Simulation summary

Crystal, Space group, Case, Functional, Remark, Result, experimental value
AgO4PZn(100) slab, "I-4, tetragonal", 5.1 Å thick film, LDA, -, electron affinity (EA) 4.99 eV, -
TiTa3W2N6, P3m1, -, r2SCAN, -, lattice constant a 2.917 Å; unit cell dimension c 17.06 Å, -
Hg3Te5Zn2, "Imm2, orthorhombic", -, r2SCAN, -, formation enthalpy -0.34 eV per atom, -
HfS3Se3Sn2, "R3, rhombohedral", -, PET-MAD-S 1.6+D3(BJ) (machine-learned potential), -, formation enthalpy -0.88 eV per atom, -
Ga4La9(101) slab, "I4/m, tetragonal", 9.3 Å thick film, HSE12s, -, average DOS within approximately ±0.2 eV of the Fermi level 0.937 states/eV per atom, -
Ag3In3Ni4, "P-3m1, trigonal", -, PBEsol, -, average DOS within approximately ±0.4 eV of the Fermi level 0.577 states/eV per atom, -
Cu2Pd5Sb, "I4/mmm, tetragonal", -, PBEsol, -, C33 209.6 GPa; C44 83.09 GPa; νH 0.366; longitudinal acoustic velocity (polycrystalline average) 4.751 km s⁻¹; polycrystalline shear wave velocity 2.184 km s⁻¹; θD from the mean sound velocity 301.5 K, -
Cs2MnBr6, Fm-3m, -, HISS, -, maximum local spin moment 3.772 Bohr magnetons, -
AlAs2In2Sb(100) slab, "I-4m2, tetragonal", 10.8 Å thick film, HSE06, -, surface energy 0.53 J/m², -
scheelite LuO4V, -, "copper-for-vanadium substitution, 1 in every 4 substituted", r2SCAN+D3(BJ)-ATM, -, calculated largest gap near EF 1.914 eV; calculated energy gap between occupied and unoccupied states 0.185 eV, undoped LuO4V (I41/amd): band gap 3.79 eV (normal-incidence reflectance maximum)
B4Lu2Rh5, "Fmmm, orthorhombic", -, WC, doubtful: it includes the strain energy of another functional's geometry, formation enthalpy -0.72 eV per atom, -
CdMgS6Zn4, "P3m1, trigonal", "neutral sulfur vacancy (site 4 of 6), 36 atoms per supercell", DD-r2SCANH, -, calculated largest gap near EF 2.904 eV; calculated energy gap between occupied and unoccupied states 2.904 eV, -
CrB-type BNb(100) slab, -, 4.9 Å thick film, optB88-vdW, doubtful: it includes the strain energy of another functional's geometry, surface energy 3.83 J/m², -
fcc Ag(311) slab, -, 9.8 Å thick film, PBEsol+D3(BJ), -, average DOS within approximately ±0.2 eV of the Fermi level 0.284 states/eV per atom, -
AuNb2(100) slab, "P4/nmm, tetragonal", 5.0 Å thick film, r2SCAN, -, average DOS within approximately ±0.2 eV of the Fermi level 0.713 states/eV per atom, -
PdV2(100) slab, "P4/nmm, tetragonal", 4.4 Å thick film, LDA, -, work function φ 4.06 eV, -